r²SCAN run on wurtzstannite Cu2CdGeS4, silver substituting for cadmium (AgCd), sublattice concentration 1/4 finished: lattice constant a = 7.678 Å, lattice constant b = 6.518 Å, lattice constant c = 6.295 Å, mean distance from the doped site to its 4 nearest neighbours = 2.531 Å, change in volume per atom = -0.505 %
r²SCAN run on In7P2As2Sb3 [I-4m2], sulfur substituting for antimony (SSb) (site 1 of 2), sublattice concentration 1/6 finished: lattice constant a = 4.392 Å, lattice constant c = 43.67 Å, mean distance from the doped site to its 4 nearest neighbours = 2.671 Å, change in volume per atom = -1.119 %
r²SCAN run on Ga4Al4N7As [Cm], silicon substituting for aluminum (SiAl) (site 1 of 4), sublattice concentration 1/8 finished: lattice constant a = 21.99 Å, lattice constant b = 3.249 Å, lattice constant c = 5.650 Å, mean distance from the doped site to its 4 nearest neighbours = 1.800 Å, change in volume per atom = 0.531 %
PBEsol run on NiAl2O4 [I4_1/amd], scandium substituting for aluminum (ScAl), sublattice concentration 1/8 finished: lattice constant a = 5.762 Å, lattice constant c = 8.119 Å, mean distance from the doped site to its 6 nearest neighbours = 2.079 Å, change in volume per atom = 2.560 %
PBEsol run on BaCu2Ga5 [C2/m] finished: lattice constant a = 10.80 Å, lattice constant b = 7.089 Å, lattice constant c = 4.130 Å, density = 6.971 g/cm³, mean distance to the nearest neighbour = 2.537 Å, mean distance from Cu to its 7 nearest neighbours = 2.525 Å
r²SCAN run on In6HgTe4 [P-1] finished: lattice constant a = 6.445 Å, lattice constant b = 6.455 Å, lattice constant c = 8.639 Å, density = 6.744 g/cm³, mean distance to the nearest neighbour = 2.983 Å, shortest distance between two atoms = 2.920 Å
r²SCAN run on In3AlP2Sb2 [Amm2], sulfur substituting for phosphorus (SP), with 8.33% sulfur finished: lattice constant a = 4.367 Å, lattice constant b = 8.649 Å, lattice constant c = 12.25 Å, mean distance from the doped site to its 4 nearest neighbours = 2.665 Å, change in volume per atom = 0.663 %
PBEsol run on Mg6AgAl [Fmmm] (remark: doubtful: the k-mesh, or the interpolation on it, may be too coarse) finished: lattice constant a = 6.104 Å, lattice constant b = 6.139 Å, lattice constant c = 17.42 Å
r²SCAN run on TiAgAl3 [R3m] finished: lattice constant a = 2.890 Å, lattice constant c = 33.96 Å
r²SCAN run on Au2Zn2In [P4/mbm] finished: lattice constant a = 7.888 Å, lattice constant c = 2.884 Å
r²SCAN run on MoPtNi2 [I4/mmm] finished: lattice constant a = 3.743 Å, lattice constant c = 7.344 Å
r²SCAN run on TiB [Pnma] finished: lattice constant a = 6.103 Å, lattice constant b = 3.047 Å, lattice constant c = 4.557 Å; vs lab value: a = 6.12, b = 3.06, c = 4.56 Å (diffraction, on the paper's own axes)
PBEsol run on Rb2BaO2 [C2/m], fluorine substituting for oxygen (FO), sublattice concentration 1/14 finished: lattice constant a = 6.870 Å, lattice constant b = 3.965 Å, lattice constant c = 11.62 Å, mean distance from the doped site to its 6 nearest neighbours = 2.828 Å, change in volume per atom = 12.41 %
r²SCAN run on CaCo2B2N [I4/mmm], selenium substituting for nitrogen (SeN), sublattice concentration 1/5 (remark: doubtful: the run may have ended in a false, metastable or unconverged electronic or spin state) finished: lattice constant a = 3.555 Å, lattice constant c = 10.38 Å, mean distance from the doped site to its 2 nearest neighbours = 2.250 Å, change in volume per atom = 6.158 %
r²SCAN run on In4Al4P7As [P2], sulfur substituting for phosphorus (SP) (site 3 of 5), sublattice concentration 1/14 finished: lattice constant a = 5.690 Å, lattice constant b = 5.763 Å, lattice constant c = 11.36 Å, mean distance from the doped site to its 4 nearest neighbours = 2.541 Å, change in volume per atom = 0.194 %
r²SCAN run on Sc5SiTe5 [P-1], phosphorus substituting for tellurium (PTe) (site 3 of 3), sublattice concentration 1/15 finished: lattice constant a = 5.772 Å, lattice constant b = 7.092 Å, lattice constant c = 8.139 Å, mean distance from the doped site to its 5 nearest neighbours = 2.690 Å, change in volume per atom = -1.472 %